According to HSE06+D3, rhombohedral Li9CuIn4F24 [R-3] has a computed E_g of 3.19 eV.

At the DFT-r2SCAN level, NiV3O6 [R3] shows a computed E_g of 0.00 eV.

At the DFT-HSE06 level, α-CdSO4 [Pmn2_1] shows a computed E_g of 5.33 eV.

According to DD-r²SCANH, β-CaB4O7 has a computed E_g of 10.70 eV.

According to DFT-r2SCAN, rhombohedral Ba2Ta15O32 [R-3] has a computed E_g of 0.00 eV.

At the DFT-HSE06 level, rhombohedral KScTe2 [R-3m] shows a computed E_g of 1.57 eV.

At the DFT-HSE06 level, monoclinic TiNb2MoO10 [P2_1/m] shows a computed E_g of 3.18 eV.

At the DFT-HSE06 level, orthorhombic K2Zn2PdO4 [Pbam] shows a computed E_g of 3.00 eV.

According to DFT-r2SCAN, Rb2NaYH6 [Fm-3m] has a computed E_g of 3.19 eV.

Measurements on SrBiO2Cl (Cmcm) find a band gap of 3.5 eV (powder). According to DFT-HSE06, tetragonal SrBiO2Cl [I4mm] has a computed E_g of 3.12 eV.

According to DFT-HSE06, tetragonal WSiO5 [P4/n] has a computed E_g of 4.59 eV.

At the an optimally tuned hybrid with spin-orbit coupling level, monoclinic HfAs2O7 [C2] shows a computed E_g of 7.42 eV.

When Zn3WN4 (Pmn21) is measured, the band gap is 4.0 eV (powder, diffuse reflectance). According to DFT-HSE06, orthorhombic Zn3WN4 [Pnma] has a computed E_g of 3.57 eV.

According to DFT-r2SCAN, tetragonal VW3Hg [P4/nmm] has a computed E_g of 0.00 eV.

According to DFT-HSE06, orthorhombic GeB2O4 [Pna2_1] has a computed E_g of 4.75 eV.

In the lab, SnWO4 (β, cubic, P213) shows a band gap of 2.6 eV. According to DFT-HSE06, SnWO4 [C2/c] has a computed E_g of 3.75 eV.

In experiments on MgO (Fm-3m), the band gap is 7.6 eV. At the DFT-r2SCAN level, trigonal MgO [P3m1] shows a computed E_g of 1.90 eV.

According to DFT-HSE06, trigonal Ba3In3Ge2TaO14 [P321] has a computed E_g of 4.48 eV.

As measured, Lu3NbO7 (alloy, Fm-3m) has a band gap of 3.8 eV (absorption edge in optical transmission). At the DFT-r2SCAN level, Lu3NbO7 [P1] shows a computed E_g of 2.92 eV.

At the DFT-HSE06 level, monoclinic ordered Ta2.5Nb0.5Ir2PtAl2Sb [C2] shows a computed E_g of 0.31 eV.

Experimentally, Cu2SiS3 (Cc) has a band gap of 2.56 eV (powder). At the DFT-HSE06 level, Cu2SiS3 [C2] shows a computed E_g of 1.59 eV.

According to G0W0 with spin-orbit coupling, triclinic NaWS3 [P-1] has a computed E_g of 2.47 eV.

At the DFT-HSE06 level, rhombohedral ordered Sr0.25Ca0.75Se [R-3m] shows a computed E_g of 2.92 eV.

According to HSE06 with spin-orbit coupling, BaAu2SiSe4 [I222] has a computed E_g of 1.31 eV.

At the DFT-HSE06 level, tetragonal BaSrTiO4 [P4/nmm] shows a computed E_g of 3.47 eV.

At the DFT-HSE06 level, trigonal Rb3P7 [P-3] shows a computed E_g of 2.94 eV.

At the DFT-HSE06 level, Th3Ni3Sb4 [I-43d] shows a computed E_g of 1.02 eV.

According to DFT-r2SCAN, OsIr [P-6m2] has a computed E_g of 0.00 eV.

At the DFT-r2SCAN level, hexagonal Al2NbN4H2 [P6_3/mmc] shows a computed E_g of 0.00 eV.

According to B3LYP, Ni2SiO4 spinel has a computed E_g of 4.72 eV.

Experimentally, Ba2OTe (P4/nmm) has a band gap of 2.93 eV (single crystal, optical absorption edge). At the DFT-HSE06 level, tetragonal Ba2OTe [P4/nmm] shows a computed E_g of 2.65 eV.

According to DFT-r2SCAN, Hf2Ta6C6N3 [C2/m] has a computed E_g of 0.00 eV.